First-principles data

Crystal & Symmetry & Method & Volume [Å3/atom] & expt. \\
\hline
Mg2InSbO6 & R3 & PET-OMAD-S (machine-learned potential) & 11.3 & - \\
YN2 & Fm-3m, No. 225 & rMS-RPBEl & 14.1 & - \\
RhNi3Cu4 & I4/mmm, No. 139 & GGA-PBEsol & 11.3 & - \\
CuGeO3 & R3c & r²SCAN & 9.5 & CuGeO3 (Pmma): volume = 11.95 Å³/atom (diffraction) \\